{"formula": "NaEuTi2O6", "sg": "Pmn21", "xc": "r²SCAN", "local magnetic moment on Eu [μ_B]": 5.99}
{"formula": "Cr1 Ir1 O6 Sn1", "sg": "P42nm", "xc": "r²SCAN+U", "local magnetic moment on Cr [μ_B]": 2.31, "local magnetic moment on Ir [μ_B]": -0.74}
{"formula": "Br6 Li2 U1", "sg": "P-31c", "xc": "r²SCAN+rVV10", "local magnetic moment on U [μ_B]": 1.96}
{"formula": "Na3EuBr6", "sg": "R3", "xc": "r²SCAN+rVV10", "local magnetic moment on Eu [μ_B]": 6.26}
{"formula": "Fe(BC4N4)2·2H2O", "sg": "I-42d", "xc": "r²SCAN+rVV10", "local magnetic moment on Fe [μ_B]": 3.48}
{"formula": "Al1 Cr1 O6 Pt1", "sg": "P42nm", "xc": "r²SCAN", "local magnetic moment on Pt [μ_B]": -0.17, "local magnetic moment on Cr [μ_B]": 1.52}
{"formula": "Nb6FeAl2", "sg": "P-62m", "xc": "r²SCAN", "local magnetic moment on Fe [μ_B]": 0.93}
{"formula": "Cr2 Ge1 Mn1 N1", "sg": "I4/mcm", "xc": "r²SCAN", "local magnetic moment on Cr [μ_B]": 1.85, "local magnetic moment on Mn [μ_B]": -3.16, "local magnetic moment on N [μ_B]": -0.06}
{"formula": "Co3 Pt1", "sg": "Pmmn", "xc": "r²SCAN", "local magnetic moment on Pt [μ_B]": 0.38}
{"formula": "Au1 Cu1 Ni1 O4", "sg": "Imma", "xc": "r²SCAN+U", "local magnetic moment on Cu [μ_B]": -0.13, "local magnetic moment on Ni [μ_B]": 1.65, "local magnetic moment on Au [μ_B]": 0.08}
{"formula": "NaMn2CrF8", "sg": "Cmmm", "xc": "r²SCAN+U", "local magnetic moment on Mn [μ_B]": 4.22, "local magnetic moment on Cr [μ_B]": 2.46}
{"formula": "RbRhVCl6", "sg": "P312", "xc": "r²SCAN+U+rVV10", "local magnetic moment on Rh [μ_B]": 0.08, "local magnetic moment on V [μ_B]": 2.43}
{"formula": "Ca2 Co3 O8", "sg": "P63mc", "xc": "r²SCAN+U", "local magnetic moment on Co [μ_B]": 0.86}
{"formula": "CsFeSbCl6", "sg": "C2", "xc": "r²SCAN+U+rVV10", "local magnetic moment on Fe [μ_B]": 3.62}
{"formula": "Se4 Tl4 U1", "sg": "C2/m", "xc": "r²SCAN+rVV10", "local magnetic moment on U [μ_B]": 2.00}
{"formula": "In1 La4 Sb2", "sg": "I-42d", "xc": "r²SCAN+rVV10", "local magnetic moment on La [μ_B]": 0.07}
{"formula": "Al8 Fe4 Mg1", "sg": "I4/mmm", "xc": "r²SCAN", "local magnetic moment on Mg [μ_B]": -0.06, "local magnetic moment on Fe [μ_B]": 2.00}
{"formula": "La3 Rb4 Te8 U1", "sg": "R-3m", "xc": "r²SCAN+rVV10", "local magnetic moment on U [μ_B]": 2.83}
{"formula": "Cu1 Fe4 La3 O15 Sr2", "sg": "R-3m", "xc": "r²SCAN+U", "local magnetic moment on Cu [μ_B]": -0.82}
{"formula": "Co8 Si1", "sg": "I4/mmm", "xc": "r²SCAN", "local magnetic moment on Si [μ_B]": -0.05}
{"formula": "Li1 Np1 O8 Sb2", "sg": "Cmmm", "xc": "r²SCAN", "local magnetic moment on Np [μ_B]": 1.78}
{"formula": "Am1 S1 Se1", "sg": "P21/c", "xc": "r²SCAN", "local magnetic moment on Am [μ_B]": 6.05, "local magnetic moment on Se [μ_B]": -0.08, "local magnetic moment on S [μ_B]": -0.16}
{"formula": "Co5 Fe2 Pt5", "sg": "C2/m", "xc": "r²SCAN", "local magnetic moment on Fe [μ_B]": 3.26}
{"formula": "Ni1 Pt1", "sg": "Pmma", "xc": "r²SCAN", "local magnetic moment on Ni [μ_B]": 1.00, "local magnetic moment on Pt [μ_B]": 0.43, "expt.": "Ni0.5Pt0.5 (alloy, Fm-3m): ordered moment = 0.28 μB (for Ni, magnetic diffuse neutron scattering), ordered moment = 0.17 μB (for Pt, magnetic diffuse neutron scattering)"}